Simulation summary

[r²SCAN+rVV10] TaS2 (R-3m), two-dimensional structure, number of layers: 1: electron work function = 5.12 eV; vs measured: TaS2 (P63/mmc): work function = 5.6 eV
[r²SCAN] NiRu (R-3m), (11-20) facet, 9.1 Å thin film: electron work function = 4.51 eV
[r²SCAN] In, thin (001)-oriented layer, ~7 Å thick, outermost In replaced by Sb: electron work function = 4.74 eV
[PBE] Pt3Ge (C2/m), (010) facet, 3.9 Å thin film: electron work function = 4.97 eV
[PBEsol] ordered Mg0.8Zn0.2O, thin (100)-oriented layer, thickness ≈ 9 Å, indexed as {211} in the underlying cubic cell, Cu substituted for the outermost Mg: electron work function = 6.01 eV
[PBE] C54-TiSi2, (010) facet, 6.1 Å thin film: electron work function = 4.70 eV; vs measured: TiSi2 (Fddd): work function = 3.95 eV
[optB88-vdW] C11b WSi2, (001) facet, 3.9 Å thin film: electron work function = 4.70 eV; vs measured: WSi2 (I4/mmm): work function = 4.62 eV
[PBE] FeSi-type RuGe, (001) facet, 4.8 Å thin film (remark: doubtful: the cells may differ in a second way, such as a distortion that only some of them made, so their differences needn't come from the stated change): electron work function = 4.79 eV
[PBE] B2 MgLa (Pm-3m), (110) surface, 14.0 Å film: electron work function = 3.25 eV
[PBEsol] ordered WGe0.5Si1.5 (Amm2), (010) facet, 9.2 Å thin film: electron work function = 4.48 eV
[PBE] TaSiC2 (P6_3mc), (10-10) facet, 8.4 Å thin film: electron work function = 4.03 eV
[PBE] hcp Ir (P6_3/mmc), (10-10) facet, 11.9 Å thin film: electron work function = 5.48 eV; vs measured: Ir (fcc, Fm-3m): work function = 5.27 eV (298 K)
[LDA] ordered TaTe1.25S0.75, two-dimensional structure (remark: doubtful): electron work function = 5.21 eV
[PBE] ordered Mg0.75Cd0.25, thin (0001)-oriented layer, ~10 Å thick: electron work function = 3.90 eV
[r²SCAN] r-Al2Ti, (001) facet, 18.1 Å thin film: electron work function = 4.35 eV
[PBE] Ir2Se3 (Pbcn), (010) facet, 6.3 Å thin film: electron work function = 5.03 eV